Calculated properties

Q: What does GFN1-xTB (tight binding) give for NbMo2WSe8 (space group Pmm2) (under biaxial strain of +1.5% in the (010) plane, other dimensions fixed)?
A: The density of states within about 0.4 eV of the Fermi level is 0.392 states/eV per atom, the energy relative to the unstrained cell is 4.408 meV/atom and the mean in-plane stress, positive in tension is 2.271 GPa.

Task: estimate the LDA result for NbW3Se8 (space group P-6m2) (under biaxial strain of +3% in the (0001) plane, other dimensions fixed).
Answer: density of states within about 0.4 eV of the Fermi level 0.229 states/eV per atom

Q: What does r2SCAN give for TaNbN2 (space group Amm2) ([100] axis strained uniaxially by +1%)?
A: The density of states within about 0.4 eV of the Fermi level is 0.155 states/eV per atom, the energy relative to the unstrained cell is 1.796 meV/atom and the uniaxial stress, positive in tension is 6.145 GPa.

Q: What does r2SCAN give for orthorhombic copper germanium selenide?
A: The density of states within about 0.4 eV of the Fermi level is 0.161 states/eV per atom.

Q: What does r2SCAN give for NbSi7C8 (space group P3m1)?
A: The density of states within about 0.4 eV of the Fermi level is 0.114 states/eV per atom.

Q: What does PBE give for CuAl2-type CrSb2 (space group I4/mcm) (spins ferromagnetic)?
A: The density of states within about 0.4 eV of the Fermi level is 0.693 states/eV per atom, the spin polarisation near the Fermi level is 22.64 % and the largest spin moment on one atom is 2.289 μB.
Experiment gives CrSb2 (orthorhombic marcasite, Pnnm) an ordered moment of 1.9 μB (for Cr, neutron diffraction).

Q: What does PBEsol give for TaRuSe4 (space group P2_1/c)?
A: The density of states within about 0.4 eV of the Fermi level is 0.593 states/eV per atom.

Q: What does RPBE give for Re3MoO12 (space group P4/mmm) (remark: doubtful)?
A: The density of states within about 0.4 eV of the Fermi level is 0.206 states/eV per atom.

Task: estimate the rSCAN result for silicon diselenide (SiSe2) (space group P6_3/mmc) (remark: doubtful).
Answer: density of states within about 0.4 eV of the Fermi level 0.745 states/eV per atom

Q: What does LDA give for ZrTi4V2N7 (space group R3m)?
A: The density of states within about 0.4 eV of the Fermi level is 0.536 states/eV per atom.

Q: What does PBE give for Sr4Bi3 (space group I-43d) ([111] axis strained uniaxially by +1.2%) (remark: doubtful)?
A: The density of states within about 0.4 eV of the Fermi level is 0.556 states/eV per atom.

Q: What does PBEsol give for TiSiGe (space group C2/m) (+2.4% biaxial strain in the (001) plane)?
A: The density of states within about 0.4 eV of the Fermi level is 0.374 states/eV per atom, the energy relative to the unstrained cell is 11.70 meV/atom and the mean in-plane stress, positive in tension is 5.370 GPa.

Task: estimate the LDA result for InAl5N3As3 (space group P3m1) (at 2 GPa).
Answer: density of states within about 0.4 eV of the Fermi level 0.206 states/eV per atom

Task: estimate the PBE result for WMoAl10 (space group P312) (+1% biaxial strain parallel to (10-10)).
Answer: density of states within about 0.4 eV of the Fermi level 0.198 states/eV per atom, energy relative to the unstrained cell 2.619 meV/atom and mean in-plane stress, positive in tension 2.707 GPa

Task: estimate the LDA result for In5AlBi6 (space group P-4m2) (remark: doubtful).
Answer: density of states within about 0.4 eV of the Fermi level 0.220 states/eV per atom

Task: estimate the r²SCAN+rVV10 result for GaBNP (space group Amm2) (at the lattice parameters of AlBNP) (remark: doubtful).
Answer: density of states within about 0.4 eV of the Fermi level 0.091 states/eV per atom

Task: estimate the PBE result for PtNi7Ge7Si (space group Cm) (+1.6% biaxial strain parallel to (001)).
Answer: density of states within about 0.4 eV of the Fermi level 0.328 states/eV per atom

Task: estimate the PBE result for RuCo2NiSi8 (space group P2/m) (-3.6% biaxial strain in the (100) plane).
Answer: density of states within about 0.4 eV of the Fermi level 0.354 states/eV per atom, energy relative to the unstrained cell 24.06 meV/atom and mean in-plane stress, positive in tension -7.218 GPa

Q: What does PBE give for HfTaNbZrO8 (space group Cmm2) ([100] axis strained uniaxially by +1%) (remark: doubtful)?
A: The density of states within about 0.4 eV of the Fermi level is 0.502 states/eV per atom.

Task: estimate the LDA result for Pd3ZnO4 (space group Pm-3n).
Answer: density of states within about 0.4 eV of the Fermi level 0.221 states/eV per atom

Q: What does r2SCAN give for ZrCo6Ge6 (space group P6/mmm)?
A: The density of states within about 0.4 eV of the Fermi level is 0.620 states/eV per atom.

Q: What does r2SCAN give for Ti2NbCo8Cu (space group Pmm2) (-2% biaxial strain parallel to (001))?
A: The density of states within about 0.4 eV of the Fermi level is 1.251 states/eV per atom, the energy relative to the unstrained cell is 11.56 meV/atom and the mean in-plane stress, positive in tension is -7.973 GPa.

Task: estimate the GFN1-xTB (tight binding) result for NbSi6C7 (space group R3m).
Answer: density of states within about 0.4 eV of the Fermi level 0.233 states/eV per atom

Q: What does PBE give for V3CrO8 (space group Immm)?
A: The density of states within about 0.4 eV of the Fermi level is 0.443 states/eV per atom, the spin polarisation near the Fermi level is 80.89 % and the largest spin moment on one atom is 2.487 μB.